{"formula": "GaAl2N3", "sg": "P4/nmm, #129", "case": "under 20 GPa pressure", "xc": "r2SCAN meta-GGA", "remark": "without LO-TO splitting", "highest Γ-point phonon frequency [cm-1]": 889}
{"formula": "Al5As2Sb3", "sg": "R-3m", "xc": "MACE-MPA-0 (machine-learned potential)", "remark": "without LO-TO splitting", "highest Γ-point phonon frequency [cm-1]": 240}
{"formula": "SrCuIn3", "sg": "I4mm, #107", "xc": "DFT (PBEsol)", "remark": "without LO-TO splitting", "highest Γ-point phonon frequency [cm-1]": 195}
{"formula": "SnS2", "sg": "R-3m, #166", "xc": "r2SCAN+rVV10", "remark": "without LO-TO splitting", "highest Γ-point phonon frequency [cm-1]": 345, "measured": "SnS2 (P-3m1): highest zone-centre phonon 339 cm⁻¹ (single crystal, room-temperature far-infrared reflectivity)"}
{"formula": "F", "sg": "R-3m", "xc": "PET-MAD-S 1.6+D3(BJ) (machine-learned potential)", "remark": "without LO-TO splitting", "highest Γ-point phonon frequency [cm-1]": 1004}
{"formula": "Au3Cu", "sg": "I4/mmm, #139", "case": "(100) plane strained biaxially by +1.2%", "xc": "r2SCAN meta-GGA", "remark": "without LO-TO splitting", "highest Γ-point phonon frequency [cm-1]": 153}
{"formula": "HgPbS2", "sg": "P-4m2, #115", "case": "under 1.5 GPa pressure", "xc": "DFT-LDA", "remark": "without LO-TO splitting", "highest Γ-point phonon frequency [cm-1]": 268}
{"formula": "ScPt2Zn3", "sg": "P6/mmm, #191", "case": "(0001) plane strained biaxially by +0.5%", "xc": "HSE06 hybrid DFT", "remark": "without LO-TO splitting", "highest Γ-point phonon frequency [cm-1]": 287}
{"formula": "TiNb3", "sg": "P4/nmm", "xc": "PET-MAD-S 1.6 (machine-learned potential)", "remark": "without LO-TO splitting", "highest Γ-point phonon frequency [cm-1]": 229}
{"formula": "CsTaO3", "sg": "R-3, #148", "xc": "r2SCAN meta-GGA", "remark": "without LO-TO splitting", "highest Γ-point phonon frequency [cm-1]": 776}
{"formula": "ScCuSi", "sg": "P63/mmc, #194", "case": "(0001) plane strained biaxially by -0.8%", "xc": "PET-MAD-S 1.6 (machine-learned potential)", "remark": "without LO-TO splitting", "highest Γ-point phonon frequency [cm-1]": 370}
{"formula": "TaCoNiCu", "sg": "Pmmm, #47", "xc": "PET-OMat-S (machine-learned potential)", "remark": "without LO-TO splitting", "highest Γ-point phonon frequency [cm-1]": 239}
{"formula": "AlTe", "sg": "Fm-3m, #225", "case": "+0.75% strain applied along the [001] axis", "xc": "r2SCAN meta-GGA", "remark": "without LO-TO splitting", "highest Γ-point phonon frequency [cm-1]": 129}
{"formula": "LaZrPd2Ge2", "sg": "P-3m1", "case": "on the lattice of LaZrNi2Ge2", "xc": "DFT (PBEsol)", "remark": "without LO-TO splitting", "highest Γ-point phonon frequency [cm-1]": 285}
{"formula": "Ba2TiMnSe6", "sg": "P-3m1, #164", "case": "(0001) plane strained biaxially by +0.75%", "xc": "r2SCAN meta-GGA", "remark": "not the ground state; without LO-TO splitting", "highest Γ-point phonon frequency [cm-1]": 301}
{"formula": "NbMo", "sg": "Amm2, #38", "xc": "DFT (PBEsol)", "remark": "without LO-TO splitting", "highest Γ-point phonon frequency [cm-1]": 273}
{"formula": "ordered Mg0.2Zn0.8S", "sg": "R3m, #160", "xc": "DFT (PBEsol)", "remark": "without LO-TO splitting", "highest Γ-point phonon frequency [cm-1]": 396}
{"formula": "ordered Ge0.2Si0.8C", "sg": "I-4, #82", "xc": "PET-OMAD-S+D3(BJ) (machine-learned potential)", "remark": "without LO-TO splitting", "highest Γ-point phonon frequency [cm-1]": 856}
{"formula": "Cu2SnS3", "sg": "Imm2, #44", "case": "(001) plane strained biaxially by +2%", "xc": "MACE-MPA-0 (machine-learned potential)", "remark": "without LO-TO splitting", "highest Γ-point phonon frequency [cm-1]": 319}
{"formula": "wurtzite BeO", "sg": "P63mc, #186", "xc": "r2SCAN meta-GGA", "remark": "without LO-TO splitting", "highest Γ-point phonon frequency [cm-1]": 897, "measured": "highest zone-centre phonon 1097 cm⁻¹ (bromellite, Raman)"}
{"formula": "Ge5Si3", "sg": "R3m", "case": "-1.2% uniaxial strain along [11-20]", "xc": "r2SCAN meta-GGA", "remark": "without LO-TO splitting", "highest Γ-point phonon frequency [cm-1]": 414}
{"formula": "Lu2O2Te", "sg": "P-3m1", "xc": "r2SCAN meta-GGA", "remark": "without LO-TO splitting", "highest Γ-point phonon frequency [cm-1]": 479}
{"formula": "Rb3AuI2", "sg": "Immm, #71", "xc": "HSE03", "remark": "without LO-TO splitting", "highest Γ-point phonon frequency [cm-1]": 76}
{"formula": "FePt2Ni", "sg": "P4/mmm, #123", "case": "-0.75% strain applied along the [001] axis", "xc": "EAM (force field)", "remark": "without LO-TO splitting", "highest Γ-point phonon frequency [cm-1]": 241}
{"formula": "SiGeO4", "sg": "P1", "case": "at 6 GPa", "xc": "DFT (PBEsol)", "remark": "without LO-TO splitting", "highest Γ-point phonon frequency [cm-1]": 1090}
{"formula": "TiIrRuGe", "sg": "I-4m2, #119", "xc": "PET-OMat-S (machine-learned potential)", "remark": "without LO-TO splitting", "highest Γ-point phonon frequency [cm-1]": 241}
{"formula": "BaNi2Si2O7", "sg": "I4/mmm", "xc": "HSE06 hybrid DFT", "remark": "not the ground state; without LO-TO splitting", "highest Γ-point phonon frequency [cm-1]": 831}
{"formula": "AlBN2", "sg": "R3m, #160", "case": "(0001) plane strained biaxially by +3%", "xc": "r2SCAN meta-GGA", "remark": "without LO-TO splitting", "highest Γ-point phonon frequency [cm-1]": 1022}
{"formula": "Ta3Tl", "sg": "P4/mmm", "xc": "HSE06 hybrid DFT", "remark": "without LO-TO splitting", "highest Γ-point phonon frequency [cm-1]": 186}
{"formula": "CdRh2In", "sg": "Fm-3m, #225", "xc": "HSEsol", "remark": "without LO-TO splitting", "highest Γ-point phonon frequency [cm-1]": 199}
{"formula": "Pt2Pd3", "sg": "I4/mmm, #139", "case": "(110) plane strained biaxially by +1%", "xc": "DFT (PBEsol)", "remark": "without LO-TO splitting", "highest Γ-point phonon frequency [cm-1]": 208}
{"formula": "Li2SnGeTe4", "sg": "Fmm2, #42", "xc": "DFT (PBEsol)", "remark": "doubtful: it relaxed to a cell whose proportions differ from the given one's by over 8%; without LO-TO splitting", "highest Γ-point phonon frequency [cm-1]": 352}